sulphotsumoite (Bi3Te2S): calculated and measured properties

Density. Calculations give 8.089 g/cm³ with PBE+D3(BJ), 7.52 g/cm³ with r2SCAN, 8.06 g/cm³ with vdW-DF-cx, 7.82 g/cm³ with r²SCAN+rVV10 and 7.83 g/cm³ with rev-vdW-DF2. In the lab it is 8.03 g/cm³ (sulphotsumoite, from X-ray cell).

Lattice constant c. Calculations give 23.68 Å with rVV10, 23.75 Å with r²SCAN+rVV10, 23.85 Å with r²SCAN+D3(BJ) and 23.2 Å with PBE+D3(BJ). Experiment gives 23.43 Å (X-ray diffraction).

Lattice constant a. Calculations give 4.318 Å with PBE+D3(BJ), 4.322 Å with r²SCAN+D3(BJ), 4.324 Å with r²SCAN+rVV10 and 4.416 Å with rVV10. In the lab it is 4.316 Å (X-ray diffraction).